Calculated properties

ordered Mg0.5Zn0.5Al2O4 (F-43m), +1.5% biaxial strain in the (111) plane, other dimensions held by GGA-PBEsol => mean distance to the nearest neighbour 1.938 Å, shortest distance from O to its first shell of neighbours 1.928 Å, longest distance from O to its first shell of neighbours 1.977 Å
Ba2ZrSnO6 (Fm-3m), at 6 GPa by GGA-PBEsol => lattice constant a 8.205 Å, density 6.980 g/cm³, mean distance to the nearest neighbour 2.217 Å, shortest distance from Ba to its first shell of neighbours 2.901 Å, longest distance from Ba to its first shell of neighbours 2.901 Å, change in volume -3.414 %
HfTi2N3 (C2/m) by GGA-PBE => volume 10.4 Å³ per atom
Zn6SSe4Te (P3m1) by DFT-LDA (remark: doubtful: the gap is so narrow that the bands may be crossed or inverted) => calculated band gap 0.12 eV
Pb2Ge3C5 (C2), on the lattice of Pb2Si3C5 by LAK => hole mass (harmonic mean over directions) 0.332 m_e
LaMnZn2 (P4/mmm), -1.5% biaxial strain in the (001) plane by GGA-PBE => magnetic moment 0.82 μB per atom
TaW (Cmmm), -0.75% uniaxial strain along [001] by GGA-PBEsol => density of states within about 0.2 eV of the Fermi level 0.746 states/eV per atom, mean Fermi velocity 6.390 10⁵ m/s, energy relative to the unstrained cell 0.673 meV/atom, uniaxial stress, positive in tension -1.745 GPa
PbCdSe2 (R-3m) by SevenNet-0 (machine-learned potential) => lowest optical phonon at the zone centre (negative if imaginary) 24.31 cm⁻¹
MgTaNbO6 (P-421m), -1.6% uniaxial strain along [001] by GGA-PBEsol => calculated smallest direct gap 2.486 eV
LuInGaAlO6 (Cm) by GGA-PBE => calculated band gap 2.24 eV
cubic double perovskite Ba2MgWO6 by MACE-MPA-0 (machine-learned potential) => volume 13.9 Å³ per atom; vs experiment: volume = 13.32 Å³/atom (diffraction)
BaSrSb4O12 (P2/m), +2.25% uniaxial strain along [100] by GGA-PBEsol (remark: doubtful) => hole mass (harmonic mean over directions) 4.978 m_e
InAlPAs (R3m) by MACE-MPA-0 (machine-learned potential) (remark: without LO-TO splitting) => highest zone-center phonon 407 cm⁻¹
HfSi6C7 (R3m) by MACE-MPA-0 (machine-learned potential) (remark: without LO-TO splitting) => highest zone-center phonon 852 cm⁻¹
Li2AuP (P63/mmc) by MACE-MPA-0 (machine-learned potential) => lowest optical phonon at the zone centre (negative if imaginary) -25.98 cm⁻¹
TiO2 (P42/nmc) by DFT-LDA => formation energy -3.30 eV per atom; vs experiment: TiO2 (phase not stated): formation enthalpy = -944.7 kJ/mol (298 K)
PtCoSi (F-43m) by PET-OMat-S (machine-learned potential) => elastic constant C44 44.63 GPa, Poisson's ratio (Hill average) 0.349, longitudinal speed of sound in a polycrystal 4.999 km/s, transverse speed of sound in a polycrystal 2.407 km/s, elastic Debye temperature 334.6 K
GaCN2 (P63/mmc) by PET-OMAD-S (machine-learned potential) => lowest optical phonon at the zone centre (negative if imaginary) 76.21 cm⁻¹
B2 HgMn, -0.5% uniaxial strain along [001] by PET-OMat-S (machine-learned potential) => energy relative to the unstrained cell -0.004 meV/atom, uniaxial stress, positive in tension -0.033 GPa
In2NSb (R3m) by GGA-PBEsol => density of states within about 0.2 eV of the Fermi level 0.359 states/eV per atom
ordered Cd0.5Hg0.5S0.5Se0.5 (P3m1), +2% biaxial strain in the (0001) plane, other dimensions held by MACE-MPA-0 (machine-learned potential) => energy relative to the unstrained cell 6.645 meV/atom, mean in-plane stress, positive in tension 1.784 GPa
CoNiCu (Imm2), +1.5% biaxial strain in the (100) plane by EAM (force field) => volume 11.5 Å³ per atom
ordered HgS0.25Se0.75 (Cm) by mBJ (remark: doubtful: the gap is so narrow that the bands may be crossed or inverted) => calculated smallest direct gap 0.144 eV
Li2TiWO6 (R3) by GGA-PBE => calculated smallest direct gap 3.037 eV
PbCaTi2O6 (P4/mmm) by DFT-LDA => formation energy -3.02 eV per atom
KCoF3 (P4/mmm), -3% uniaxial strain along [100] by HSEsol => magnetic moment 0.00 μB per atom
Ni3AgAl4 (Cmmm), -1.5% biaxial strain in the (001) plane by GGA-PBE => density of states within about 0.2 eV of the Fermi level 0.335 states/eV per atom
Au3PS3 (R3c) by r²SCAN => volume 21.7 Å³ per atom
ScLuAl2O6 (P-3m1), +0.75% shear strain between [0001] and [1-100] by SCAN => calculated smallest direct gap 4.858 eV
WTeO6 (P4mm) by GGA-PBEsol => volume 13.5 Å³ per atom
ordered Zr0.5Ti0.5SnS4, two-dimensional (2D) nanosheet, +1.5% biaxial strain in its plane by GGA-PBE => calculated band gap 0.86 eV
WSSe, two-dimensional (2D) nanosheet by GGA-PBEsol => mean distance to the nearest neighbour 2.455 Å, height between the outermost atoms 3.338 Å, lattice constant a 3.175 Å, mean distance from the W site to its 6 nearest neighbours 2.481 Å